Simulation summary

According to r2SCAN, a neutral missing oxygen atom (next to 2 Nb) in CsNbO6W (space group Imma, no. 74) (36-atom cell) has a maximum local spin moment of 0.186 μ_B.

In the lab, Co3S2Sn2 (R-3m) shows an ordered moment of 0.3 μB (rhombohedral shandite, for Co, earlier transport measurements as cited). According to PBE, shandite Co3S2Sn2 has a maximum local spin moment of 0.354 μ_B.

According to rev-vdW-DF2, Br6CrFe (space group R3, no. 146) (remark: not the ground state) has a maximum local spin moment of 3.734 μ_B.

According to r2SCAN+rVV10, As2CrKS7 (space group C2, no. 5) has a maximum local spin moment of 2.881 μ_B.

According to r2SCAN+rVV10, Cr2GeSiTe6 (space group R3, no. 146) has a maximum local spin moment of 3.246 μ_B.

According to PBE, O14P4TiV (space group P1, no. 1) has a maximum local spin moment of 0.786 μ_B.

Measurements on MnCO3 (R-3c) find an ordered moment of 5 μB (calcite, for Mn). According to LDA+U, rhodochrosite (MnCO3) (space group R-3c) has a maximum local spin moment of 4.603 μ_B.

According to PBEsol, a two-dimensional (2D) nanosheet of Br6CrTi has a maximum local spin moment of 2.934 μ_B.

At the PW91 level, VSnO4 (space group I41md) shows a maximum local spin moment of 0.997 μ_B.

At the TASK level, Al2O6TiY (space group R3, no. 146) shows a maximum local spin moment of 0.774 μ_B.

According to PBEsol, a neutral Ge vacancy (site 2 of 2) in GeSi2N4 (space group Pm) (28-atom cell) (remark: doubtful) has a maximum local spin moment of 0.634 μ_B.

At the LDA level, ordered Zr0.5Ti0.5Cl3 (space group P-31m, no. 162) shows a maximum local spin moment of 0.580 μ_B.

Experiment gives Mn3O4 (I41/amd) an ordered moment of 3.78 μB (hausmannite, for Mn, 29 K, tetrahedral A site). At the r2SCAN level, alpha-trimanganese tetroxide (remark: not the ground state) shows a maximum local spin moment of 3.975 μ_B.

According to PBE, Li4Nb3Mn3Te2O16 (space group Cm) (remark: not the ground state) has a maximum local spin moment of 3.978 μ_B.

According to HSE03, a substitutional vanadium impurity at the hafnium site (site 2 of 2) in ordered Hf0.75Ti0.25N (space group P-1, no. 2) (under +1.5% of biaxial strain in the (010) plane ({110} on the underlying cubic axes), 1 in 12) has a maximum local spin moment of 1.944 μ_B.

When MnPS3 (C2/m) is measured, the ordered moment is 4.43 μB (monoclinic layered, antiferromagnetic, for Mn, neutron powder diffraction). According to vdW-DF, manganese phosphorus trisulfide (MnPS3) (space group C2/m, no. 12) has a maximum local spin moment of 4.366 μ_B.

At the PBEsol level, a CoIn(110) slab (space group Pm-3m, no. 221) (13.0 Å film) shows a maximum local spin moment of 0.121 μ_B.

When ErP (Fm-3m) is measured, the ordered moment is 5.7 μB (powder, for Er, neutron diffraction). According to PBEsol+U, erbium phosphide (ErP) (space group Fm-3m, no. 225) has a maximum local spin moment of 2.804 μ_B.

As measured, NiTiO3 (R-3) has an ordered moment of 2.25 μB (ilmenite, for Ni). At the PBEsol level, ilmenite nickel titanium oxide (space group R-3, no. 148) (remark: not the ground state) shows a maximum local spin moment of 1.478 μ_B.

According to PBE, a neutral missing magnesium atom in h-magnesia (32-atom cell) has a maximum local spin moment of 0.287 μ_B.

According to PBE, a neutral As vacancy in Al4P3As (space group P-4m2) (under +1.5% of biaxial strain in the (001) plane, 32-atom cell) has a maximum local spin moment of 0.046 μ_B.

At the PBEsol level, Co3Ge2Hf2SiTi (space group Pm, no. 6) (remark: doubtful) shows a maximum local spin moment of 0.147 μ_B.

At the PBE level, CrCsP2Te7 (space group C2, no. 5) shows a maximum local spin moment of 2.828 μ_B.

At the LDA level, a neutral sulfur-on-gallium antisite in a sheet of gallium(II) sulfide (GaS) (36-atom cell) shows a maximum local spin moment of 0.492 μ_B.